We ran PBEsol+DMFT on Co₄Fe (R3̄m) and found that its largest lasting magnetic moment of any d shell in the paramagnetic regime is 2.218 Bohr magnetons and its maximum short-time (τ = 0) d-shell moment is 2.568 Bohr magnetons. When Mo substituting for Nb in NbRhCu4 (F-43m) (1 in 4) is calculated with r²SCAN-L, the substitution energy E_sub is 1.38 eV. We ran DFT-PBEsol on a Zn₂Pd₅Si(100) slab (Pbam) (5.4 Å thick film) and found that its surface formation energy is 1.65 J/m^2. When the neutral hydrogen interstitial (Hᵢ) in Ga₂In₄PdLa (P4/mmm) (relative to the pure elements, supercell of 32 atoms) is calculated with r²SCAN+D3(BJ) (remark: doubtful: a label or description may not fit the structure that was computed), the formation enthalpy is 0.65 eV. When a substitutional arsenic impurity at the germanium site (As_Ge) in a sheet of GeSbTe₃ (with 25% arsenic) is calculated with DFT-PBEsol (remark: doubtful), the electronic DOS in a window of about ±0.4 eV centered on the Fermi energy is 0.432 states/eV per atom. When Al₃CuSc₂YGe₂ (Amm2) is calculated with PET-MAD-S 1.6 (machine-learned potential), the mean atomic volume is 17.9 Å³/atom. We ran rVV10 on a 2D form of AuSb₂S₂ (P2₁/m) (thickness 1 layer) and found that its cleaving energy is 0.93 J/m^2. We ran DFT-PBEsol on a substitutional cadmium impurity at the indium site (Cd_In) in In₃AuRh₂Y₃ (P6̄2m) (with 5.56% cadmium) and found that its electronic DOS in a window of about ±0.4 eV centered on the Fermi energy is 0.630 states/eV per atom. We ran DFT-HSE06 on a MoBaF₆(112̄0) slab (R3̄m) (3.7 Å thick film) and found that its ionization potential is 6.58 eV. When a Rh₃Mn₂Mg(101) slab (P4/mmm) (11.4 Å thick film) is calculated with DFT-r2SCAN, the electronic DOS in a window of about ±0.2 eV centered on the Fermi energy is 0.832 states/eV per atom, the spin polarization around the Fermi energy is 49.09 % and the maximum spin magnetic moment on a single atom is 4.226 Bohr magnetons. When In₄SbSe₃ (I4/mmm) is calculated with DFT-PBEsol, the lowest optical-branch frequency at the BZ center (negative for an imaginary mode) is 36.45 1/cm. We ran MACE-MPA-0 (machine-learned potential) on AlTa₄Si (I422) and found that its heat of formation is -0.38 eV per atom. We ran DFT-r2SCAN on a neutral indium-site vacancy (V_In) (site 1 of 3) in Sn₃In₅Au₄ (Fmm2) (relative to the pure elements, supercell of 24 atoms) and found that its formation enthalpy is 0.76 eV. When a substitutional chlorine impurity at the selenium site (Cl_Se) (next to 1 Mo and 2 V) in VMoSe₄ (Pmma) (1-in-16 replacement) is calculated with r²SCAN+rVV10, the lattice constant a is 12.86 Å, the unit-cell edge length b is 3.299 Å, the c is 5.760 Å, the average distance from the dopant site to its 3 nearest neighbors is 2.454 Å and the volume change per atom is -0.497 %. We ran r²SCAN+D3(BJ) on Hf₄S₃Se₄Te (P3m1) and found that its lattice constant a is 3.726 Å and its c is 24.70 Å. When a 2D form of InSiTeS₂ is calculated with DFT-r2SCAN, the electron effective mass is 0.54 m_0. When TaWV2Se8 (Imm2) is calculated with HSE06+D3(BJ), the maximum spin magnetic moment on a single atom is 1.298 Bohr magnetons. When a (001) film of Ra2AuO3 (about 13 Å thick (on the ordered crystal's own axes)) is calculated with TM, the electronic DOS in a window of about ±0.2 eV centered on the Fermi energy is 0.087 states/eV per atom. When the (010) surface plane of roterbärite (BiPdCuSe₃) (11.9 Å thick film) is calculated with DFT-HSE06, the ionization potential is 5.59 eV. We ran HSE06+D3 on a sheet of Hf2S3Se (P-3m1) (2 layers) and found that its EA is 5.06 eV. When Zr substituting for Nb in L12 NbRu3 (Pm-3m) (11.1% Zr) is calculated with r²SCAN+D3(BJ)-ATM, the electronic DOS in a window of about ±0.4 eV centered on the Fermi energy is 1.071 states/eV per atom. When Al₄Pt₂RhRu (P4mm) is calculated with SCAN, the electronic DOS in a window of about ±0.4 eV centered on the Fermi energy is 0.258 states/eV per atom. When a substitutional cadmium impurity at the gallium site (Cd_Ga) (site 2 of 2) in monoclinic gallium sesquiselenide (1-in-20 replacement) is calculated with B1WC, the theoretical max. energy gap near E_F is 1.331 eV, the net spin magnetization integrated over the cell is 1 Bohr magnetons and the maximum spin magnetic moment on a single atom is 0.260 Bohr magnetons. In experiments on undoped Ga2Se3 (β, Cc), the band gap is 1.98 eV (300 K, indirect, optical absorption). When Zn₁₂Sb₅As₃O₂₄ (P1) is calculated with DFT-PBEsol, the theoretical VBM–CBM gap is 3.23 eV. We ran DFT-HSE06 on the (10-10) surface of CoAuCuSn3 (P-3m1) (7.0 Å film) and found that its electron work function is 4.28 eV. We ran DFT-HSE06 on a substitutional strontium impurity at the lanthanum site (Sr_La) (next to 6 La, 2 Mg and 6 Zn) in Zn₃La₄Mg (Pmmm) (1-in-16 replacement) and found that its substitution energy E_sub is 0.46 eV. When InAlSe₅ (Cc) is calculated with PET-MAD-S 1.6+D3(BJ) (machine-learned potential), the mean atomic volume is 26.4 Å³/atom. We ran TPSS on a lanthanum fluoroselenide(112̄0) slab (P6₃/mmc) (8.4 Å thick film) and found that its theoretical VBM–CBM gap is 2.15 eV. In experiments on bulk LaSeF (P63/mmc), the band gap is 2.81 eV (powder, diffuse reflectance). When a 2D form of ZrHfS₂Te₂ is calculated with DFT-r2SCAN, the theoretical max. energy gap near E_F is 0.234 eV and the theoretical HOMO-LUMO gap is 0.234 eV. When Al₂Ti (I4₁/amd) is calculated with DFT-PBEsol, the lattice constant a is 3.935 Å and the c is 24.11 Å. Experimentally, it has a = 3.976, c = 24.36 Å (HfGa2 type). When ZrTiHf₂O₈ (I4̄) is calculated with PBEsol+U, the theoretical VBM–CBM gap is 3.71 eV. When an Al₃Cu₄(112̄0) slab (R3m) (6.8 Å thick film) is calculated with DFT-PBEsol, the electronic DOS in a window of about ±0.2 eV centered on the Fermi energy is 0.321 states/eV per atom.